At the rev-vdW-DF2 level, Fe2CuCo2NiGa2 in P-4m2 shows a net spin moment of 0.89 μB/atom.

When Fe2NiGa (F-43m) is measured, the saturation moment per atom is 1.222 μB (inverse Heusler, Hg2CuTi type, SQUID magnetometry). At the DFT-LDA level, Fe2NiGa in F-43m shows a net spin moment of 1.12 μB/atom.

According to GGA-PBEsol, tetragonal Hf2Zr2MnFe3 in P4/mmm (4 + 4 superlattice) has a net spin moment of 0.01 μB/atom.

According to SOGGA, tetragonal Fe2RbSe2 in I4/mmm has a net spin moment of 1.16 μB/atom.